We ran a test of r²SCAN+U's magnetic order (no splitting calculated) on Cr$_2$SiO$_4$ (chromium(II) orthosilicate) (Fddd, orthorhombic) and found that its mean altermagnetic splitting in HSE06 is 0.000 eV.
When stannite Cu2MnSnSe4 (I-42m) is calculated with DFT-PBE, the volume is 24 Å³/atom.
When Hf3Nb6Se (Cmcm) is calculated with DFT-r2SCAN, the net moment is 0.0 μB/atom.
When RbTl3(CO3)Cl2 (Pm) is calculated with r²SCAN+rVV10, the volume is 23 Å³/atom.
When AgCuCl4 (P21/c) is calculated with rev-vdW-DF2, the net moment is 0.0 μB/atom.
We ran r²SCAN+rVV10 on Eu1 F3 Li1 (R-3c, rhombohedral) and found that its net moment is 1.4 μB/atom.
When Ag2 S1 Te1 (Pca2$_1$, orthorhombic) is calculated with DFT-PBE, the density is 6.43 g/cm³, the energy above competing phases is 39 meV/atom and the cohesive energy is 2.65 eV/atom.
When Si3As4 (P-43m) is calculated with DFT-r2SCAN, the density is 4.22 g/cm³, the energy above competing phases is 68 meV/atom and the cohesive energy is 3.69 eV/atom.
We ran DFT-r2SCAN on Hg1 O3 V1 (C2/m, monoclinic) and found that its energy of formation is -1.9 eV/atom.
When Au1 Bi1 Cs2 (Cmcm, orthorhombic) is calculated with DFT-PBE, the density is 6.00 g/cm³, the energy above competing phases is -90 meV/atom and the cohesive energy is 2.20 eV/atom.
When GaSbO3 (R-3) is calculated with r²SCAN+rVV10, the energy of formation is -1.8 eV/atom.
We ran DFT-r2SCAN on Rh4Pb5 (Fmmm) and found that its volume is 21 Å³/atom. In the lab, it shows a volume of 20.69 Å³/atom (diffraction).
When AgF$_3$ (silver trifluoride) (P6$_1$22, hexagonal) is calculated with DFT-r2SCAN, the energy of formation is -1.1 eV/atom.
When ScVIr5B3 (Cmmm) is calculated with DFT-PBE, the energy of formation is -0.5 eV/atom.
When Cr2 K1 O4 (P2/m, monoclinic) is calculated with DFT-r2SCAN (remark: the magnetic order is undecided), the net moment is 0.7 μB/atom.
We ran r²SCAN+U on F5 Mn1 Pd1 (C2/c, monoclinic) and found that its energy of formation is -2.2 eV/atom.
When Li4Mo5O10 (P-1) is calculated with r²SCAN+U, the computed least direct gap is 1.49 eV.
We ran DFT-r2SCAN on Co6 Fe3 O16 Si3 (C2, monoclinic) and found that its volume is 10 Å³/atom.
We ran DFT-HSE06 on Cs2CoO3 (C2/m) and found that its energy of formation is -1.3 eV/atom.
We ran DD-r²SCANH with spin-orbit coupling on BiF3 (R-3) and found that its excess of the least direct gap over the band gap by DD-r2SCANH is 0.34 eV.
We ran DFT-HSE06 on HgHfF6 (P42/m) and found that its net moment is 0.0 μB/atom.
We ran vdW-DF3-opt2 on KAgO (Cmme) and found that its volume is 20 Å³/atom. Measurements on KAgO (I-4m2) find a volume of 22.20 Å³/atom (diffraction).
We ran DFT-PBE on Ga9 Ge2 Hf3 (P4/mmm, tetragonal) and found that its shear modulus is 36 GPa and its Young's modulus is 95 GPa.
When rock salt vanadium mononitride is calculated with DFT-r2SCAN, the largest atomic moment is 1.05 μB, the magnetisation is 0.00 T, the size of the spin polarisation at Fermi level is 0.0 % and the lead of parallel spins over the best other order is -141 meV per magnetic atom.
We ran r²SCAN+U on Br1 F2 Fe1 (C222$_1$, orthorhombic) and found that its largest atomic moment is 3.93 μB, its magnetisation is 0.00 T and its lead of parallel spins over the best other order is -111 meV per magnetic atom.
We ran r²SCAN+rVV10 on Br2 C1 Co2 O3 (C2, monoclinic) and found that its spin polarisation of a current along its best direction is 0.0 %, its largest altermagnetic splitting is 0.00 eV, its mean altermagnetic splitting is 0.000 eV and its lead of the best altermagnetic order over the best other is -17.5 meV per magnetic atom.
When S2 Te1 Tl1 (C2, monoclinic) is calculated with DFT-PBE, the density is 5.76 g/cm³, the energy above competing phases is 25 meV/atom and the cohesive energy is 2.77 eV/atom.
We ran HSEsol on CuCdBS3 (P1) and found that its energy of formation is -0.5 eV/atom.
When NaPO$_3$ (sodium metaphosphate) (P3$_1$, trigonal) is calculated with DFT-HSE06, the volume is 15 Å³/atom. Experiment gives NaPO3 (P21/c) a volume of 13.00 Å³/atom (diffraction).
When Cs1 F2 O1 Tl1 (Cmcm, orthorhombic) is calculated with DFT-HSE06, the computed least direct gap is 4.27 eV and the density is 5.58 g/cm³.
When Cu10Te4S13 (Cm) is calculated with DFT-r2SCAN, the net moment is 0.0 μB/atom.
We ran DFT-HSE06 on CoFe3O6 (Cm) and found that its computed least direct gap is 3.16 eV, its density is 5.10 g/cm³ and its energy above competing phases is 83 meV/atom.